First-principles data

Task: estimate the DFT-PBE result for BaSrZr2O6 (#123) (under 8 GPa).
Answer: mean atomic volume 14 Å³ per atom

Task: estimate the DFT-PBEsol result for CuCrTiTe4 (#46).
Answer: mean atomic volume 24 Å³ per atom

Q: What does DFT-PBE give for HfW3Mo2N6 (#12) (-3.6% equibiaxial strain in (001))?
A: The mean atomic volume is 10 Å³ per atom.

Q: What does MACE-MPA-0 (machine-learned potential) give for GeSi3O8 (#5) (-0.8% equibiaxial strain in (100))?
A: The mean atomic volume is 15 Å³ per atom.

Task: estimate the DFT (LDA) result for rock-salt VC (Fm-3m).
Answer: mean atomic volume 9 Å³ per atom
When it is measured, the volume is 9.14 Å³/atom (diffraction).

Q: What does EAM (force field) give for Co2Ni (#8)?
A: The mean atomic volume is 11 Å³ per atom.

Q: What does r2SCAN+rVV10 give for α-Sc?
A: The mean atomic volume is 25 Å³ per atom.
Experimentally, it has a volume of 24.81 Å³/atom (diffraction).

Task: estimate the DFT-PBEsol result for LiBiTeO6 (#74).
Answer: mean atomic volume 16 Å³ per atom

Q: What does PBE+U give for KMnHfF7 (Cmcm)?
A: The mean atomic volume is 15 Å³ per atom.

Task: estimate the LAK result for PbTiO2S (#25) (under 3 GPa) (remark: doubtful: it relaxed to a cell whose proportions differ from the given one's by over 8%).
Answer: mean atomic volume 17 Å³ per atom

Q: What does PET-OMAD-S (machine-learned potential) give for Ta3Nb2VN6 (#174) (+1% [0001] uniaxial strain)?
A: The mean atomic volume is 11 Å³ per atom.

Q: What does DFT-PBEsol give for InGaAlSb3 (#44)?
A: The mean atomic volume is 31 Å³ per atom.